{"compound": "B2 Ca1 O6 Pb1", "space_group": "R-3", "method": "DFT (r2SCAN)", "net magnetic moment [μB/atom]": 0.00}
{"compound": "Mg2 N3 Ta1", "space_group": "C2/c", "method": "DD-r²SCANH with spin-orbit coupling", "excess of the least direct gap over the band gap by DD-r2SCANH [eV]": 0.77}
{"compound": "Ni2 Si2 Tb1", "space_group": "P4/nmm", "method": "DFT (r2SCAN)", "remark": "4f moments left out", "net magnetic moment [μB/atom]": 0.00}
{"compound": "Nd3 Pb1 S8 Sb4 Se4", "space_group": "P1", "method": "r²SCAN+rVV10", "formation energy [eV/atom]": -1.06}
{"compound": "Mo8 Ru1 Zn1", "space_group": "C2/m", "method": "DFT (r2SCAN)", "net magnetic moment [μB/atom]": 0.00}
{"compound": "B4 Co4 La6 Li1 Na1 Zn2", "space_group": "P4mm", "system": "non-spin-polarized", "method": "r²SCAN+rVV10", "density [g/cm³]": 5.63, "cohesive energy [eV/atom]": 4.55, "states at Fermi level [per eV per atom]": 0.694}
{"compound": "Bi20 Cu12 K1 O24 Se10 Y2", "space_group": "P4mm", "method": "r²SCAN+rVV10", "formation energy [eV/atom]": -1.06}
{"compound": "Ge1 Nb1 Sb1", "space_group": "P4/nmm", "system": "H in an interstitial position", "method": "revTPSS", "change of the cell's net moment with one H atom added [μB]": 0.00}
{"compound": "O1 Ti3(011) slab", "space_group": "Pmma", "method": "DFT (r2SCAN)", "surface energy [J/m2]": 2.24}
{"compound": "chalcopyrite MgSiP2", "method": "DFT (r2SCAN)", "bulk modulus [GPa]": 79}
{"compound": "Ga2 Mg3 O18 Te4(0001) slab", "space_group": "P321", "method": "DFT (r2SCAN)", "remark": "may be polar", "surface energy [J/m2]": 1.08}
{"compound": "Ta2FeCoGeSb", "space_group": "I212121", "method": "r²SCAN+rVV10", "volume [Å³/atom]": 16.1}
{"compound": "In2 Li1 Ni1(111) slab", "space_group": "Fm-3m", "system": "non-spin-polarized", "method": "r²SCAN+rVV10", "work function [eV]": 3.47}
{"compound": "Au1 Pt1 Sn2", "space_group": "P-3m1", "method": "r²SCAN+rVV10", "volume [Å³/atom]": 21.2}
{"compound": "Ag23 F48 In1 K1 Ni7", "space_group": "P1", "method": "r²SCAN+U", "density [g/cm³]": 6.04, "energy above competing phases [meV/atom]": 19, "states at Fermi level [per eV per atom]": 0.19}
{"compound": "Co3 Pd4 Rh2", "space_group": "R-3m", "method": "DFT (r2SCAN)", "largest atomic moment [μB]": 2.22, "magnetisation [T]": 0.88, "size of the spin polarisation at Fermi level [%]": 54, "lead of parallel spins over the best other order [meV per magnetic atom]": 5}
{"compound": "Ba3HfSn2O9", "space_group": "P4/mmm", "method": "DFT (r2SCAN)", "shear modulus [GPa]": 105, "Young's modulus [GPa]": 259}
{"compound": "O7 Ta2 Zr1", "space_group": "Cm", "system": "H in an interstitial position", "method": "derived from the study of a defect (r²SCAN, against HSE06's band edges), and from the study of self-trapping (r²SCAN, with the carrier's self-interaction removed)", "cost of replacing a hole by a proton [eV]": -1.19}
{"compound": "stannite Cu2CdGeSe4", "space_group": "I-42m", "experiment": "band gap = 1.2 eV (tetragonal stannite, single crystal, 300 K, optical absorption)", "method": "HSE06 with spin-orbit coupling", "calculated band gap [eV]": 0.78}
{"compound": "TaPt7", "space_group": "P-6m2", "system": "(0001) surface", "method": "DFT (r2SCAN)", "surface energy [J/m2]": 1.64}
{"compound": "F1 N3 O2 S1(021) slab", "space_group": "Cc", "method": "r²SCAN+rVV10", "surface energy [J/m2]": 0.14}
{"compound": "Al7 Ba2 Bi1 Zr2", "space_group": "P-3m1", "method": "DFT (r2SCAN)", "shear modulus [GPa]": 31, "Young's modulus [GPa]": 76}
{"compound": "Te3 Y2", "space_group": "Ia-3", "method": "r²SCAN+rVV10", "formation energy [eV/atom]": -1.63}
{"compound": "As6 Ge5 O25", "space_group": "P-31c", "method": "r²SCAN+rVV10", "net magnetic moment [μB/atom]": 0.00}
{"compound": "Ac4 Cu3 O12 W1", "space_group": "R-3c", "method": "r²SCAN+U", "largest atomic moment [μB]": 0.63, "magnetisation [T]": 0.00, "lead of parallel spins over the best other order [meV per magnetic atom]": -126}
{"compound": "Ca3CdF8", "space_group": "Pm-3m", "method": "DFT (r2SCAN)", "net magnetic moment [μB/atom]": 0.00}
{"compound": "CoAlO3", "space_group": "R-3", "method": "DFT (r2SCAN)", "volume [Å³/atom]": 8.5}
{"compound": "As2 Mg2 Sr1", "space_group": "Pnma", "method": "HSE06 with spin-orbit coupling where it matters, at 300 K", "density-of-states mass of the holes in HSE06 [mₑ]": 0.92}
{"compound": "Fe3Pd", "space_group": "P4/mmm", "system": "(001) surface, slab: large", "method": "RPBE", "adsorption energy of H by RPBE [eV]": -0.16, "adsorption energy of N by RPBE [eV]": -0.86, "adsorption energy of H less that of N by RPBE [eV]": 0.70}
{"compound": "HfCu2As2", "space_group": "P-3m1", "system": "(01-11) surface, slab: large", "method": "RPBE", "adsorption energy of H by RPBE [eV]": 0.41, "adsorption energy of CO by RPBE [eV]": -0.68, "adsorption energy of H less that of CO by RPBE [eV]": 1.09}
{"compound": "P1 S1 Sc1", "space_group": "Pnma", "method": "DFT (r2SCAN)", "shear modulus [GPa]": 70, "Young's modulus [GPa]": 171}
{"compound": "Hf1 Os2 Sn1", "space_group": "Fm-3m", "method": "r²SCAN+rVV10", "formation energy [eV/atom]": -0.34}